SrBiO2Cl [Cmcm, no. 63] by r2SCAN+rVV10 → theoretical electronic band gap 3.83 eV; vs experiment: band gap = 3.5 eV (powder)
ZnHPO4·H2O [P1, no. 1] by r2SCAN+rVV10 → theoretical electronic band gap 4.98 eV
Ti2Sn3 [Cmce, no. 64] by r2SCAN+rVV10 → theoretical electronic band gap 0.00 eV
AgZn2InTe4 [I-42m, no. 121] by DD-r2SCANH with spin-orbit coupling → theoretical electronic band gap 1.42 eV
PbZrO4 [I41/a] by G0W0 with spin-orbit coupling → theoretical electronic band gap 3.12 eV
Pb3Bi2Po2S4 [R-3m, no. 166] by hybrid DFT (HSE06) (remark: without spin-orbit coupling) → theoretical electronic band gap 0.66 eV
Pt7Au2 [P-31m] by r2SCAN+rVV10 → theoretical electronic band gap 0.00 eV
K2AgSb [Cmcm, no. 63] by DFT (r2SCAN) → theoretical electronic band gap 1.43 eV